Simulation summary

1T-hafnium(IV) selenide (P-3m1), shear strain of +1.12% between the [11-20] and [1-100] directions / r²SCAN+D3(BJ) / energy relative to the unstrained cell: 0.504 meV/atom / shear stress: 0.577 GPa
La2Pd4Pt2Al (C2/m) / WC / density of states within about 0.2 eV of the Fermi level: 0.360 states/eV per atom
Zr3Se2 (I4/mmm) / LDA (remark: doubtful: it includes the strain energy of another functional's geometry) / formation energy: -1.11 eV per atom
Ba4AsTe2I (I4/mmm) / r2SCAN / volume: 43.0 Å³ per atom
Rb2Al2Se3S (P1), pressure: 4 GPa / HSE06 / calculated smallest direct gap: 4.204 eV
LaPtIn4Ga2 (P4/mmm), biaxially strained by -3% in the (001) plane / r2SCAN / strain normal to the (001) plane: 3.139 %
MgZnSe2 (Pmn21) / HSE06 / energy relative to the Pmc21 order: -0.033 meV/atom
LiTaS3 (Pnma), biaxially strained by +2% in the (010) plane / r2SCAN / hole mass (harmonic mean over directions): 1.317 m_e
CrIrGa (P3m1) / HSE06 / bulk modulus: 182 GPa
NbW6Al (P4/mmm), biaxially strained by +1.6% in the (001) plane / r2SCAN / density of states within about 0.2 eV of the Fermi level: 0.741 states/eV per atom / energy relative to the unstrained cell: 9.336 meV/atom / mean in-plane stress, positive in tension: 5.684 GPa
Sc2Cu2Al2InSn (Cmmm) / r2SCAN / volume: 17.8 Å³ per atom
Pb2Sn2HgS5 (Cm), +1.5% biaxial strain parallel to (001), zero out-of-plane strain / HSE06 / calculated smallest direct gap: 1.137 eV / hole mass (harmonic mean over directions): 0.414 m_e / energy relative to the unstrained cell: 2.637 meV/atom / mean in-plane stress, positive in tension: 1.105 GPa
Cd2Pb2SbPAs2 (P1) / PET-OMAD-S (machine-learned potential) / shear modulus (Hill average): 15.76 GPa / Young's modulus (Hill average): 42.06 GPa / Poisson's ratio (Hill average): 0.335 / longitudinal speed of sound in a polycrystal: 3.122 km/s / transverse speed of sound in a polycrystal: 1.556 km/s / elastic Debye temperature: 167.2 K
Nb6GaGe (Pm-3) / r2SCAN / volume: 17.1 Å³ per atom
Ge3Si3C4 (R3m), pressure: 1 GPa / LDA / density of states within about 0.2 eV of the Fermi level: 0.209 states/eV per atom
UOsGa5 (P4/mmm) / r2SCAN / net magnetic moment: 0.00 μB per atom
C12H8AgN5O3 (C2) / HSE06+D3 / lattice constant a: 27.04 Å / lattice constant b: 6.448 Å / lattice constant c: 3.735 Å / density: 1.932 g/cm³ / mean distance to the nearest neighbour: 1.193 Å / β of the conventional cell: 93.36 °
delta-molybdenum mononitride (P63mc), pressure: 10 GPa / r2SCAN / lattice constant a: 5.685 Å / lattice constant c: 5.613 Å / density: 9.300 g/cm³ / mean distance to the nearest neighbour: 2.131 Å / shortest distance from Mo to its first shell of neighbours: 2.118 Å / longest distance from Mo to its first shell of neighbours: 2.201 Å [expt.: MoN (hexagonal) at ambient pressure: density 9.18 g/cm³ (theoretical (full) density); MoN (hexagonal, P63mc) at ambient pressure: a = 5.725, c = 5.608 Å (superstructure cell with doubled axes)]
CoPt4Zn (P4/mmm) / PBEsol / net magnetic moment: 0.44 μB per atom
PbGeSi (P-3m1) / rMS-RPBEl / calculated band gap: 0.00 eV
Hf5SnSi2 (I4/mcm) / r2SCAN / formation energy: -0.66 eV per atom
In3Ga5Se5S3 (P3m1), biaxially strained by -1.5% in the (0001) plane / rev-vdW-DF2 / mean electron effective mass: 0.12 electron masses
CuMnO2 (P-1), +1% biaxial strain in the (001) plane / r2SCAN / hole mass (harmonic mean over directions): 2.055 m_e / largest spin moment on one atom: 3.713 μB / energy relative to the unstrained cell: 1.196 meV/atom / mean in-plane stress, positive in tension: 1.978 GPa [expt.: unstrained CuMnO2 (triclinic, magnetically ordered, P-1): ordered moment 3.05 μB (powder, for Mn, earlier neutron diffraction)]
WRu8 (I4/mmm), +4.5% shear strain between [001] and [110] / HSE06 / density of states within about 0.2 eV of the Fermi level: 0.835 states/eV per atom / energy relative to the unstrained cell: 20.98 meV/atom / shear stress: 11.04 GPa
ScCoBC (Pm), Pm site ordering, fraction of unlike pairs = 100% / MACE-MPA-0 (machine-learned potential) / volume: 10.9 Å³ per atom
Zr2MnPt9 (P4/mmm) / HSE06 / volume: 15.8 Å³ per atom
HfTeHI (R3m) / DD-PBE0 / calculated smallest direct gap: 2.578 eV
In4N2AsSb (P-4m2), +1.5% axial strain along [100] at fixed cross-section / HSE06 / density of states within about 0.2 eV of the Fermi level: 0.155 states/eV per atom
PbGe2Si5 (Pmm2), pressure: 8 GPa / GFN1-xTB (tight binding) / calculated band gap: 0.00 eV
perovskite potassium trifluoronickelate / LAK / largest spin moment on one atom: 1.727 μB [expt.: ordered moment 2.2 μB (perovskite, for Ni)]
LiZrIrSn (P-43m) / r2SCAN / density: 9.848 g/cm³ / mean distance to the nearest neighbour: 2.742 Å / lattice constant a: 6.510 Å
In6AsSb5 (Pmm2) / PBEsol / volume: 33.6 Å³ per atom